DFT results

| Crystal | Symmetry | Functional | Remark | net magnetization [μ_B/atom] | experimental value |
|---|---|---|---|---|---|
| V5Ru3B12 | P-6m2 | r2SCAN | - | 0.00 | - |
| PbSb2O6-type manganese antimonate | - | r2SCAN | - | 0.00 | saturation moment per atom = 0.5444 μB (powder, in a saturating field, 2.4 K, pulsed-field magnetisation up to 25 T) |
| Ni3SiO5 | P21/m | r2SCAN+U | - | 0.00 | - |
| La13CoPdBi10Te3 | R3 | r2SCAN | the magnetic order is undecided | 0.00 | - |
| In2SiO5 | C2/c | r2SCAN | - | 0.00 | - |
| MnFeB2 | Pmn21 | PBEsol | - | 0.77 | MnFeB2 (alloy, Pnma): saturation moment per atom = 0.6816 μB (magnetometry) |
| Zn3O2S | P3 | r2SCAN+rVV10 | - | 0.00 | - |
| Ba3RhSe5 | C2/m | r2SCAN | - | 0.00 | - |
| KP | P212121 | r2SCAN+rVV10 | - | 0.00 | - |
| Sr2AgF7 | P-1 | r2SCAN | - | 0.00 | - |
| Ba5SrAuScHf2Ti2O18 | Imm2 | r2SCAN | - | 0.00 | - |
| LaCo2F7 | P21/c | r2SCAN+U | - | 0.00 | - |
| SrZn2AsP | P3m1 | r2SCAN | - | 0.00 | - |
| ZrAs2Se5 | P-3m1 | r2SCAN+rVV10 | - | 0.00 | - |
| LiHg2InS4 | I-42m | r2SCAN+rVV10 | - | 0.00 | - |
| SrNiO2 | Cmcm | r2SCAN+U | - | 0.00 | - |
| Ag2MgSiTe4 | I-4 | r2SCAN+rVV10 | - | 0.00 | - |
| Ca2NiMoO6 | P21/c | r2SCAN | - | 0.00 | - |
| Na3Os5Pb2 | P21/c | r2SCAN | - | 0.00 | - |
| Bi2O3 | P62 | r2SCAN | - | 0.00 | - |
| CeYPaO6 | P3m1 | r2SCAN | - | 0.00 | - |
| Al54Nb13W14O81 | P321 | r2SCAN | - | 0.00 | - |
| BaMnSbSe4 | P4/nbm | r2SCAN | - | 0.00 | - |
| LiAg2F6 | Pc | HSEsol | the magnetic order is undecided | 0.00 | - |